First-principles data

crystal & space group & case & expt. & theory & remark & result \\
\hline
GaAl2BP4 & Pm & +2% biaxial strain in the (001) plane & - & PBE & - & lattice constant a 7.628 Å; lattice constant b 3.779 Å; lattice constant c 10.43 Å; density 2.854 g/cm³; mean distance to the nearest neighbour 2.214 Å; shortest distance from P to its first shell of neighbours 2.007 Å \\
bismuth oxide fluoride & R$\bar{3}$m & biaxially strained by -3.6% in the (0001) plane, cell otherwise fixed & unstrained BiOF (P4/nmm): band gap 3.64 eV & GW (G0W0 from PBE) & - & calculated smallest direct gap 4.243 eV \\
ordered Sn$_{0.5}$Si$_{0.5}$O$_2$ & I$\bar{4}$ & - & - & PBE0 & - & calculated band gap 5.82 eV \\
MgGeSn$_2$N$_4$ & C2 & +4.5% shear deformation between [001] and [010] & - & MACE-MPA-0 (machine-learned potential) & - & energy relative to the unstrained cell 2.714 meV/atom; shear stress 1.285 GPa \\
SnSi3C4 & Amm2 & +1.5% uniaxial strain along [001] & - & PBE & - & longest distance from Si to its first shell of neighbours 2.009 Å; mean transverse strain -0.381 % \\
vanadium disulfide & Imma & - & - & PBEsol & - & volume 28.3 Å³ per atom \\
zinc-blende indium(III) arsenide & F$\bar{4}$3m & (110) in-plane biaxial strain of +1% & unstrained InAs (F-43m): volume 27.79 Å³/atom (diffraction) & SevenNet-l3i5 (machine-learned potential) & - & volume 30.0 Å³ per atom \\
yttrium monohydride & - & 2D form & - & PBEsol & - & density of states within about 0.2 eV of the Fermi level 0.858 states/eV per atom \\
GeSi$_2$O$_6$ & C222 & at 3 GPa & - & PBE0 & - & calculated band gap 7.23 eV \\
LaTiSO6 & P312 & - & - & MACE-MPA-0 (machine-learned potential) & - & elastic constant C44 55.70 GPa \\
ordered Si$_{0.5}$Ge$_{0.5}$ & P6$_3$/mmc & - & - & PBEsol & - & elastic constant C33 178.5 GPa; elastic constant C44 47.35 GPa \\
Pd$_3$Co$_5$ & P$\bar{6}$m2 & +1% [0001] uniaxial strain & - & MACE-MPA-0 (machine-learned potential) & - & energy relative to the unstrained cell 0.994 meV/atom; uniaxial stress, positive in tension 2.470 GPa \\
Zr2VWSe8 & - & freestanding sheet, in the unit cell of Zr2VWS8 & - & r²SCAN & doubtful & largest spin moment on one atom 1.442 μB \\
sulphur & Pm$\bar{3}$m & +1% [111] uniaxial strain & - & vdW-DF-C09 & doubtful: the k-mesh, or the interpolation on it, may be too coarse & energy relative to the unstrained cell -0.329 meV/atom; uniaxial stress, positive in tension -0.101 GPa \\
ordered Sn$_{0.25}$Ge$_{0.75}$Se$_{0.5}$Te$_{0.5}$ & Pm & (001) in-plane biaxial strain of -2% & - & rev-vdW-DF2 & - & longest distance from Se to its first shell of neighbours 3.089 Å; strain normal to the (001) plane 0.185 % \\
HfZrCl8 & P2 & +1.5% shear strain between [100] and [010] & - & PBE+D3(BJ) & - & energy relative to the unstrained cell 0.196 meV/atom; shear stress 0.160 GPa \\